Simulation summary

According to PET-OMAD-S (machine-learned potential), CuAu-ordered AlInAs2 (P-4m2, tetragonal) (+1.6% strain along the [110] axis, no transverse cell relaxation) (remark: without LO-TO splitting) has a top zone-centre optical mode of 333 cm^-1. At the rVV10 level, a sheet of titanium diselenide shows a computed Eg of 0.0 eV. According to PBEsol, GaAlP2 (P3m1, trigonal) (+2% strain along the [1-100] axis, no transverse cell relaxation) has an energy relative to the unstrained structure of 3.890 meV per atom and a uniaxial stress (+ tensile, − compressive) of 3.017 GPa. At the PBEsol level, InGaScAlO6 (Cm, monoclinic) shows a lattice parameter a of 12.85 Å, a unit-cell edge length b of 3.169 Å, a unit-cell parameter c of 5.927 Å, a D_calc of 4.957 g/cm³, a mean nearest-neighbour distance of 1.867 Å and a lattice parameter β (conventional cell) of 101.9 °. According to PBE, ZnGeAs2 (R3m) (+5.4% shear strain between [1-100] and [0001]) (remark: doubtful: the k-mesh, or the interpolation on it, may be too coarse) has a density of states within about 0.2 eV of the Fermi energy of 0.155 states/eV per atom and an average vF of 4.565 10⁵ m/s. At the PBE+D3(BJ) level, SbNbSe4 (P-6m2) shows a density of states within about 0.2 eV of the Fermi energy of 0.729 states/eV per atom. According to r²SCAN, Pt2Pd3Ge2Si3 (P3m1) has a lattice parameter a of 3.694 Å, a unit-cell parameter c of 14.29 Å, a D_calc of 9.234 g/cm³, a mean nearest-neighbour distance of 2.460 Å, a shortest Si–neighbor distance in the first coordination shell of 2.311 Å and a maximum distance from Si to its first-shell neighbors of 2.803 Å. According to SevenNet-0 (machine-learned potential), cementite (iron carbide) (Pnma, orthorhombic) (-2% axial strain in the [001] direction) has an energy relative to the unstrained structure of 2.077 meV per atom and a uniaxial stress (+ tensile, − compressive) of -3.497 GPa. In the lab, Au2O3 (Fdd2) shows a volume of 12.95 Å³/atom (diffraction). According to SevenNet-0 (machine-learned potential), auric oxide (Fdd2, orthorhombic) has a cell volume per atom of 14 A^3/atom. According to PBE, CuSn4AuBi4 (C2) (+0.8% biaxial strain in the (001) plane) has a cell volume per atom of 28 A^3/atom. At the MACE-MPA-0 (machine-learned potential) level, TiCoAgAl (P4mm, tetragonal) shows a modulus of rigidity (Hill average) of 53.30 GPa, a modulus of elasticity (Hill average) of 139.8 GPa, a single-crystal elastic constant C11 of 174.0 GPa, a single-crystal elastic constant C12 of 87.64 GPa, a single-crystal elastic constant C13 of 102.5 GPa and a single-crystal elastic constant C33 of 182.0 GPa. According to PBE, Ti2GaAl (Cmmm) (+1.5% biaxial strain in the (100) plane, other dimensions held) has a density of states within about 0.2 eV of the Fermi energy of 0.844 states/eV per atom, an average vF of 3.237 10⁵ m/s, an energy relative to the unstrained structure of 5.912 meV per atom and an average of the two in-plane principal stresses (tension taken as positive) of 3.788 GPa. According to PBE, TiTaAlC (P-3m1) (+3% biaxial strain in the (0001) plane) has a density of states within about 0.2 eV of the Fermi energy of 0.313 states/eV per atom. According to PBEsol, InNaO (P-42m) has a D_calc of 3.965 g/cm³, a mean nearest-neighbour distance of 2.183 Å, a lattice parameter a of 5.032 Å, a unit-cell parameter c of 10.17 Å and a mean Na-site bond distance (CN = 2) of 2.179 Å. According to PBEsol, Sn2HfRuO6 (P4/mmm, tetragonal) has a density of states within about 0.2 eV of the Fermi energy of 0.375 states/eV per atom, a spin polarization near the Fermi level of 4.67 % and a largest local magnetic moment (spin contribution) of 0.587 μ_B. According to LDA, SnGe6Si (P3m1, trigonal) has a cell volume per atom of 23 A^3/atom. According to LAK, HfTiNb2Si4 (Pm) has a density of states within about 0.2 eV of the Fermi energy of 0.440 states/eV per atom. Measurements on NbO2 (I41/a) find a band gap of 0.88 eV. According to HSE06, rutile niobium dioxide has a computed Eg of 0.0 eV. In the lab, LaGaO3 (orthorhombic perovskite, Pnma) shows a band gap of 4.4 eV. At the vdW-DF level, LaGaO3 (I4/mcm) shows a computed Eg of 2.8 eV. According to rev-vdW-DF2, Cd2SSe (Amm2, orthorhombic) has an E_form of -0.4 eV/atom. According to LDA, 1:2 ordered perovskite barium magnesium niobate (-3.6% axial strain in the [0001] direction) has a harmonic average of the effective mass of holes over crystal directions of 1.254 m_0. According to r²SCAN, rock-salt erbium monosulfide (remark: not the ground state) has a density of states within about 0.2 eV of the Fermi energy of 3.472 states/eV per atom, an average vF of 0.713 10⁵ m/s, a spin polarization near the Fermi level of -92.96 % and a largest local magnetic moment (spin contribution) of 2.442 μ_B. According to PBEsol, Zr2Sb2TeSe (P21/m, monoclinic) (under 3 GPa pressure) has a cell volume per atom of 22 A^3/atom. At the PBE level, MgZnO2 (Cm) shows a CBM effective mass of 0.26 m_0.